Computed values

compound; space group; system; theory; computed bandgap energy [eV]; experiment
indium monotelluride; R3̄m, rhombohedral; biaxial ε_∥ = -1.6%, (0001) plane; PBE0; 1.65; unstrained InTe (I4/mcm): band gap = 0.22 eV (polycrystal, optical absorption)
niobium ruthenium arsenide (NbRuAs); F4̄3m, cubic; -; AK13; 0.51; -
PbSi₃C₆; Cm, monoclinic; 10 GPa; WC; 0.00; -
CaInSI; R3m; -; rVV10; 1.71; -
CaBi₂SO₃; Cm, monoclinic; -; DD-r2SCANH; 3.37; -
AlBN2; Pm; -1.5% biaxial strain in the (100) plane; rev-vdW-DF2; 1.44; -
indium oxide; Pbcn, orthorhombic; -; evGW0@PBEsol; 1.91; In2O3 (cubic, Ia-3): band gap = 2.8 eV (direct)
RuPt₂Ag intermetallic; P4/mmm, tetragonal; -; HISS; 0.00; -
Sr₂Ni₂In₅Sn intermetallic; C2, monoclinic; -; PBEsol; 0.00; -
strontium hafnium vanadium oxide (SrHfV₂O₈); C2/m, monoclinic; +1.5% uniaxial deformation along [001], cell otherwise fixed; r2SCAN0; 5.62; -
Pt₇Zn intermetallic; Fm3̄m, cubic; -; HSE06; 0.00; -
Ga₄PAsSb₂; Pmm2, orthorhombic; uniaxial strain ε = +0.75% along [010]; rSCAN; 0.28; -
magnesium mercury lead sulfide (MgHg₂Pb₂S₅); Imm2, orthorhombic; -; PBEsol+D3(BJ); 0.88; -
Ag4Al3; Immm; -2% biaxial strain in the (001) plane; HISS; 0.00; -
ScRhPtSn intermetallic; I4̄m2, tetragonal; -; OFR2; 0.00; -
lithium iron fluoride (LiFeF₆); R3̄, rhombohedral; applied [0001]–[112̄0] shear of +1.8%; HSE06; 4.01; -
SNF; P4̄2₁c, tetragonal; 2 GPa; DD-r2SCANH; 6.18; -
Mg2YNbO6; R3; -; r2SCAN50; 8.86; -
Sc₂Se₂Te; Immm, orthorhombic; -; HSE06; 1.14; -
tantalum nickel silicide (TaNi₂Si₂); I4/mmm, tetragonal; 10 GPa; r2SCAN-L; 0.00; -
chalcopyrite silver aluminum selenide; -; +2% uniaxial deformation along [100], cell otherwise fixed; DD-RSH-CAM; 2.76; unstrained AgAlSe2 (chalcopyrite, I-42d): band gap = 2.55 eV
copper aluminum silicide (CuAl₄Si); R3̄m, rhombohedral; keeping the PtAl₄Si lattice; r2SCAN; 0.00; -
calcium aluminum sulfide (Ca₃Al₂S₆); R3, rhombohedral; -; HSE12s; 3.31; -
Ac₄N₂TeSeI₂; Cm, monoclinic; -; HSE06; 1.79; -